Calculated properties

When patrónite (S<sub>4</sub>V) is calculated with Boltzmann equation in r2SCAN+rVV10 (remark: without scattering by spins), the highest-to-lowest directional ratio of lattice thermal conductivity κ<sub>l</sub> at room temperature obtained by solving the BTE with r2SCAN force constants is 17.79, the lattice thermal conductivity along the least conductive direction at room temperature (BTE, r2SCAN) is 1.04 W m-1 K-1 and the isotropically averaged lattice contribution to the thermal conductivity at room temperature (vdW-corrected r2SCAN) is 6.9 W m-1 K-1.

When CuO<sub>4</sub>Pd<sub>3</sub> (Cmmm) is calculated with Boltzmann equation in r2SCAN+rVV10 (remark: without scattering by electrons or spins), the highest-to-lowest directional ratio of lattice thermal conductivity κ<sub>l</sub> at room temperature obtained by solving the BTE with r2SCAN force constants is 1.31, the lattice thermal conductivity along the least conductive direction at room temperature (BTE, r2SCAN) is 54.26 W m-1 K-1 and the isotropically averaged lattice contribution to the thermal conductivity at room temperature (vdW-corrected r2SCAN) is 62.7 W m-1 K-1.

When MoTe2 (Pmn21) is calculated with Boltzmann equation in r2SCAN+rVV10 (remark: without scattering by electrons; metallic, and in good metals electrons carry most of the heat; the lattice part leaves out scattering by electrons, so may be too high), the highest-to-lowest directional ratio of lattice thermal conductivity κ<sub>l</sub> at room temperature obtained by solving the BTE with r2SCAN force constants is 11.31, the lattice thermal conductivity along the least conductive direction at room temperature (BTE, r2SCAN) is 1.10 W m-1 K-1 and the orientation-averaged phonon thermal conductivity at room temperature from r²SCAN Boltzmann transport calculations is 7.72 W m-1 K-1. When MoTe2 (P63/mmc) is measured, the thermal conductivity is 19 W/(m K) (single crystal, in the basal plane, 300 K, beam-offset TDTR).

We ran Boltzmann equation in r2SCAN on Au<sub>3</sub>BiLa<sub>3</sub>Sb<sub>3</sub> (R3m) (remark: without scattering by electrons; metallic, and in good metals electrons carry most of the heat; the lattice part leaves out scattering by electrons, so may be too high) and found that its highest-to-lowest directional ratio of lattice thermal conductivity κ<sub>l</sub> at room temperature obtained by solving the BTE with r2SCAN force constants is 2.74, its lattice thermal conductivity along the least conductive direction at room temperature (BTE, r2SCAN) is 0.32 W m-1 K-1 and its orientation-averaged phonon thermal conductivity at room temperature from r²SCAN Boltzmann transport calculations is 0.69 W m-1 K-1.

We ran Boltzmann equation in r2SCAN on HgRa<sub>2</sub>Sn (Amm2) (remark: without scattering by electrons; metallic, and in good metals electrons carry most of the heat; the lattice part leaves out scattering by electrons, so may be too high) and found that its highest-to-lowest directional ratio of lattice thermal conductivity κ<sub>l</sub> at room temperature obtained by solving the BTE with r2SCAN force constants is 1.38, its lattice thermal conductivity along the least conductive direction at room temperature (BTE, r2SCAN) is 0.61 W m-1 K-1 and its orientation-averaged phonon thermal conductivity at room temperature from r²SCAN Boltzmann transport calculations is 0.72 W m-1 K-1.

We ran Boltzmann equation in r2SCAN on Mg30CdZnO32 (P4/mmm) and found that its highest-to-lowest directional ratio of lattice thermal conductivity κ<sub>l</sub> at room temperature obtained by solving the BTE with r2SCAN force constants is 1.06, its lowest directional κ<sub>L</sub> at room temperature (r2SCAN) is 20.4 W m-1 K-1, its mean relative phonon linewidth at room temperature (BTE, r2SCAN) is 0.94 % and its orientation-averaged phonon thermal conductivity at room temperature from r²SCAN Boltzmann transport calculations is 21.22 W m-1 K-1.

We ran Boltzmann equation in r2SCAN on MgZn2Se3 (Cc) and found that its highest-to-lowest directional ratio of lattice thermal conductivity κ<sub>l</sub> at room temperature obtained by solving the BTE with r2SCAN force constants is 1.15, its lattice thermal conductivity along the least conductive direction at room temperature (BTE, r2SCAN) is 10.68 W m-1 K-1, its mean relative phonon linewidth at room temperature (BTE, r2SCAN) is 0.85 % and its r2SCAN direction-averaged lattice thermal conductivity κ<sub>L</sub> at room temperature is 11.4 W m-1 K-1. Experimentally, MgZn2Se3 (alloy, P63mc) has a thermal conductivity of 2.287 W/(m K) (295 K, photopyroelectric calorimetry).

We ran Boltzmann equation in r2SCAN+rVV10 on CrH<sub>2</sub>O<sub>4</sub>V (P2<sub>1</sub>/c) (remark: without scattering by spins) and found that its highest-to-lowest directional ratio of lattice thermal conductivity κ<sub>l</sub> at room temperature obtained by solving the BTE with r2SCAN force constants is 1.05, its minimum over directions of the lattice thermal conductivity (LTC) at room temperature using r²SCAN with a dispersion correction is 27.1 W m-1 K-1 and its orientation-averaged phonon thermal conductivity at room temperature from r²SCAN Boltzmann transport calculations is 27.57 W m-1 K-1.

When InAl3As4 (I-42m) is calculated with Boltzmann equation in r2SCAN+rVV10, the highest-to-lowest directional ratio of lattice thermal conductivity κ<sub>l</sub> at room temperature obtained by solving the BTE with r2SCAN force constants is 1.35, the lattice thermal conductivity along the least conductive direction at room temperature (BTE, r2SCAN) is 19.15 W m-1 K-1, the mean relative phonon linewidth at room temperature (BTE, r2SCAN) is 0.37 % and the isotropically averaged lattice contribution to the thermal conductivity at room temperature (vdW-corrected r2SCAN) is 23.6 W m-1 K-1.

We ran Boltzmann equation in r2SCAN on Co<sub>2</sub>MgO<sub>4</sub> (P4<sub>1</sub>22) (remark: without scattering by spins) and found that its highest-to-lowest directional ratio of lattice thermal conductivity κ<sub>l</sub> at room temperature obtained by solving the BTE with r2SCAN force constants is 1.05, its lattice thermal conductivity along the least conductive direction at room temperature (BTE, r2SCAN) is 30.35 W m-1 K-1 and its orientation-averaged phonon thermal conductivity at room temperature from r²SCAN Boltzmann transport calculations is 30.90 W m-1 K-1.

We ran Boltzmann equation in r2SCAN on Au<sub>7</sub>Ga<sub>3</sub>InO<sub>14</sub>Rh<sub>3</sub> (R3) and found that its highest-to-lowest directional ratio of lattice thermal conductivity κ<sub>l</sub> at room temperature obtained by solving the BTE with r2SCAN force constants is 1.62, its lattice thermal conductivity along the least conductive direction at room temperature (BTE, r2SCAN) is 12.20 W m-1 K-1, its mean relative phonon linewidth at room temperature (BTE, r2SCAN) is 0.99 %, its orientation-averaged phonon thermal conductivity at room temperature from r²SCAN Boltzmann transport calculations is 14.72 W m-1 K-1 and its r2SCAN orientationally averaged lattice thermal conductivity κ<sub>lat</sub> for 50 nm grains at room temperature is 5.3 W m-1 K-1.